Calculated properties

Sn<sub>2</sub>PbSi<sub>5</sub> (Cmm2, orthorhombic)
functional: TPSS
mean density of states in a window of roughly ±0.2 eV centred on E<sub>F</sub>: 0.071 states/eV per atom

ZnGeO<sub>2</sub> (P4/nmm, tetragonal)
functional: vdW-DF-cx
electron effective mass: 0.49 m_e

SrCoMn<sub>2</sub>O<sub>6</sub> (C2/m, monoclinic)
functional: PBE+U
unit cell dimension a: 20.46 Å
b-axis length: 3.907 Å
lattice constant c: 5.594 Å
cell angle beta (conventional cell): 96.90 °

ordered In<sub>0.5</sub>Al<sub>0.5</sub>N (P4/mmm, tetragonal), lattice fixed to that of GaAlN<sub>2</sub>
functional: DFT (PBEsol)
mean nearest-neighbour distance: 2.070 Å
mean distance d<sub>avg</sub> of the 6 nearest atoms from the In site: 2.070 Å

WMoSe<sub>3</sub>Te (P3m1, trigonal)
functional: PET-MAD-S 1.6+D3(BJ) (machine-learned potential)
volume per atom: 22 Å^3/atom

TiWAlC (P6<sub>3</sub>mc, hexagonal)
functional: DFT (PBE)
calculated VBM–CBM gap: 0.0 eV

K<sub>2</sub>TiWO<sub>6</sub> (Amm2, orthorhombic)
functional: DFT (PBEsol)
ΔE<sub>f</sub>: -2.4 eV per atom

FeCSe3 (R-3c)
functional: hybrid DFT (HSE06)
calculated VBM–CBM gap: 0.0 eV

Rb<sub>2</sub>Zn<sub>3</sub>GeAs<sub>4</sub> (C222, orthorhombic)
functional: DFT (PBEsol)
ΔE<sub>f</sub>: -0.3 eV per atom

ordered HgTe<sub>0.25</sub>Se<sub>0.75</sub> (P-43m, cubic)
functional: DFT (PBEsol)
VRH shear modulus G: 13.65 GPa
Young's modulus E in the Hill approximation: 37.45 GPa
C<sub>11</sub>: 58.56 GPa
C<sub>12</sub>: 43.63 GPa
C<sub>44</sub>: 20.43 GPa
polycrystalline Poisson's ratio ν (Hill average): 0.372

BN (P6<sub>3</sub>/mmc, hexagonal), under biaxial strain of +2.4% in the (0001) plane
functional: HSE03
calculated lowest direct band-gap energy E<sub>dir</sub>: 4.487 eV
experiment: BN (hexagonal layered, P63/mmc): smallest direct gap 6.36 eV (film, 300 K, photocurrent excitation spectroscopy)

hexagonal close-packed La, under biaxial strain of +1% in the (0001) plane
functional: PET-OMat-S (machine-learned potential)
volume per atom: 38 Å^3/atom
experiment: unstrained La (Fm-3m): volume 37.03 Å³/atom (diffraction)